Compound & Space group & System & Theory & Result & expt. \\
\hline
TiPdSi2 & P4/mmm & -1% biaxial strain in the (001) plane & DFT (LDA) & average volume per atom 13.5 Å³/atom & - \\
AlAs$_{2}$In$_{3}$N$_{2}$ & P3m1, #156 & - & PET-MAD-S 1.6 (machine-learned potential) & average volume per atom 19.9 Å³/atom & - \\
PbB2ZrO6 & R-3 & at 4 GPa & DFT-HSE06 & change in cell volume -3.574 % & - \\
FeSc$_{3}$Sn & Pm$\bar{3}$m, #221 & - & DFT-r2SCAN & average volume per atom 21.8 Å³/atom & - \\
CaTl2I4 & C2/m & - & DFT-PBEsol & E$_{form}$ -1.20 eV/atom & - \\
HfAgZn2 & Fm-3m & - & N12 & calculated E$_{g}$ 0.00 eV & - \\
yttrium orthotantalate & P$\bar{4}$m2, #115 & at 2.5 GPa & SevenNet-0 (machine-learned potential) & average volume per atom 11.4 Å³/atom & YTaO4 (P2/c) at ambient pressure: volume 12.22 Å³/atom (diffraction) \\
CGe$_{3}$Si$_{2}$ & Cm, #8 & - & DFT-PBEsol & average volume per atom 17.5 Å³/atom & - \\